{"formula": "RbMgSb", "sg": "P4/nmm", "case": "external pressure of 1 GPa", "xc": "r2SCAN meta-GGA", "a-axis lattice constant [angstrom]": 4.836, "lattice constant c [angstrom]": 8.418, "calculated density [g/cc]": 3.906, "mean nearest-neighbour distance [angstrom]": 3.168, "shortest bond length from Sb to its first coordination sphere [angstrom]": 2.908, "longest Sb–neighbour distance in the first coordination sphere [angstrom]": 2.908}
{"formula": "Hf4AuGaN2", "sg": "P-6m2", "xc": "r2SCAN meta-GGA", "a-axis lattice constant [angstrom]": 3.231, "lattice constant c [angstrom]": 13.82, "calculated density [g/cc]": 13.40, "mean nearest-neighbour distance [angstrom]": 2.404}
{"formula": "CoPd5", "sg": "Cmmm", "xc": "r2SCAN meta-GGA", "a-axis lattice constant [angstrom]": 3.829, "lattice parameter b [angstrom]": 11.65, "lattice constant c [angstrom]": 3.901, "calculated density [g/cc]": 11.28, "mean nearest-neighbour distance [angstrom]": 2.696}
{"formula": "CuZnSn2Sb4", "sg": "I-4", "case": "external pressure of 4.5 GPa", "xc": "r2SCAN meta-GGA", "a-axis lattice constant [angstrom]": 6.066, "lattice constant c [angstrom]": 12.30, "calculated density [g/cc]": 6.262, "mean nearest-neighbour distance [angstrom]": 2.555, "mean distance d_avg of the 4 nearest atoms from the Cu site [angstrom]": 2.464}
{"formula": "Be2SnGeP4", "sg": "I-4", "case": "(001) biaxial strain, ε = -1.5%", "xc": "HSE06 hybrid DFT", "a-axis lattice constant [angstrom]": 5.205, "lattice constant c [angstrom]": 10.73, "calculated density [g/cc]": 3.805, "mean nearest-neighbour distance [angstrom]": 2.221, "shortest bond length from Be to its first coordination sphere [angstrom]": 2.156, "longest Be–neighbour distance in the first coordination sphere [angstrom]": 2.178}
{"formula": "Mg3Sc4Ru", "sg": "P4/mmm", "xc": "r2SCAN meta-GGA", "a-axis lattice constant [angstrom]": 3.260, "lattice constant c [angstrom]": 16.39, "calculated density [g/cc]": 3.373, "mean nearest-neighbour distance [angstrom]": 3.020}
{"formula": "Ba2Bi2O7", "sg": "Imma", "xc": "HSE06 hybrid DFT", "a-axis lattice constant [angstrom]": 7.965, "lattice parameter b [angstrom]": 11.00, "lattice constant c [angstrom]": 8.144, "calculated density [g/cc]": 7.491, "mean nearest-neighbour distance [angstrom]": 2.167}
{"formula": "K2Mg2Si2O7", "sg": "P-31m", "xc": "HSE06 hybrid DFT", "a-axis lattice constant [angstrom]": 5.091, "lattice constant c [angstrom]": 6.588, "calculated density [g/cc]": 3.312, "mean nearest-neighbour distance [angstrom]": 1.881}
{"formula": "SrOBr", "sg": "C2/m", "case": "at 3 GPa", "xc": "r2SCAN+D3(BJ)", "a-axis lattice constant [angstrom]": 6.058, "lattice parameter b [angstrom]": 5.254, "lattice constant c [angstrom]": 7.857, "calculated density [g/cc]": 4.875, "mean nearest-neighbour distance [angstrom]": 2.297, "shortest bond length from Br to its first coordination sphere [angstrom]": 2.956}
{"formula": "AgAuGa2Se4", "sg": "I-4", "xc": "r2SCAN meta-GGA", "a-axis lattice constant [angstrom]": 5.960, "lattice constant c [angstrom]": 11.12, "calculated density [g/cc]": 6.394, "mean nearest-neighbour distance [angstrom]": 2.477}
{"formula": "Ca2Pt3Zn", "sg": "R-3m", "xc": "r2SCAN meta-GGA", "a-axis lattice constant [angstrom]": 5.561, "lattice constant c [angstrom]": 12.34, "calculated density [g/cc]": 11.02, "mean nearest-neighbour distance [angstrom]": 2.748, "mean nearest-neighbour (NN) distance of calcium for a coordination number of 16 [angstrom]": 3.195}
{"formula": "MgCN2 (magnesium cyanamide)", "sg": "R-3m", "xc": "r2SCAN meta-GGA", "a-axis lattice constant [angstrom]": 3.264, "lattice constant c [angstrom]": 14.12, "calculated density [g/cc]": 2.459, "mean nearest-neighbour distance [angstrom]": 1.467, "shortest bond length from C to its first coordination sphere [angstrom]": 1.223, "longest C–neighbour distance in the first coordination sphere [angstrom]": 1.223, "experimental value": "a = 3.273, c = 14.128 Å (powder X-ray diffraction)"}